| compound | symmetry | system | method | remark | result | experiment |
|---|---|---|---|---|---|---|
| 1T-SnSe₂ | - | external pressure of 1 GPa | PET-MAD-S 1.6+D3(BJ) (machine-learned potential) | - | average lattice thermal conductivity at 300 K 5.899 W/(m·K); κL perpendicular to c at 300 K 7.977 W/(m·K); c-axis phonon thermal conductivity κph at T = 300 K 1.745 W/(m·K); mean κ_lat of the monoisotopic crystal at T = 300 K 6.013 W/(m·K) | SnSe2 (P-3m1) at ambient pressure: thermal conductivity = 6.9 W/(m K) (single crystal, in the basal plane, 300 K, laser flash), thermal conductivity = 0.9 W/(m K) (single crystal, along c, 300 K, laser flash) |
| Na₂Te | Fm3̄m, cubic | - | PET-OMat-S (machine-learned potential) | - | average lattice thermal conductivity at 300 K 2.839 W/(m·K); mean κ_lat of the monoisotopic crystal at T = 300 K 2.859 W/(m·K) | - |
| BeCN₂ | I4̄m2, tetragonal | +1% [001] uniaxial strain | r2SCAN | doubtful | average lattice thermal conductivity at 300 K 64.51 W/(m·K); c-axis phonon thermal conductivity κph at T = 300 K 56.78 W/(m·K); mean κ_lat of the monoisotopic crystal at T = 300 K 64.67 W/(m·K) | - |
| 1T-HfS₂ | P3̄m1, trigonal | - | r²SCAN+D3(BJ) | - | average lattice thermal conductivity at 300 K 13.91 W/(m·K); κL perpendicular to c at 300 K 19.39 W/(m·K); mean κ_lat of the monoisotopic crystal at T = 300 K 14.02 W/(m·K) | - |
| Mg₃N₂ | R3̄c, rhombohedral | external pressure of 16 GPa | PET-OMat-S (machine-learned potential) | - | average lattice thermal conductivity at 300 K 16.61 W/(m·K); κL perpendicular to c at 300 K 15.86 W/(m·K); c-axis phonon thermal conductivity κph at T = 300 K 18.10 W/(m·K); mean κ_lat of the monoisotopic crystal at T = 300 K 17.20 W/(m·K) | - |
| VMgLiO₄ | Cmcm, orthorhombic | - | PET-OMAD-S (machine-learned potential) | - | average lattice thermal conductivity at 300 K 7.596 W/(m·K); mean κ_lat of the monoisotopic crystal at T = 300 K 7.641 W/(m·K) | - |
| RhNaO₂ | R3m, rhombohedral | - | r2SCAN | - | average lattice thermal conductivity at 300 K 29.88 W/(m·K); κL perpendicular to c at 300 K 40.44 W/(m·K); c-axis phonon thermal conductivity κph at T = 300 K 8.754 W/(m·K); mean κ_lat of the monoisotopic crystal at T = 300 K 29.90 W/(m·K) | - |
| 1T-HfSe₂ | P3̄m1, trigonal | [11̄00]–[112̄0] shear strain: +1.2% | PET-MAD-S 1.6+D3(BJ) (machine-learned potential) | - | average lattice thermal conductivity at 300 K 5.922 W/(m·K); κL perpendicular to c at 300 K 8.070 W/(m·K); c-axis phonon thermal conductivity κph at T = 300 K 1.626 W/(m·K); mean κ_lat of the monoisotopic crystal at T = 300 K 5.971 W/(m·K) | - |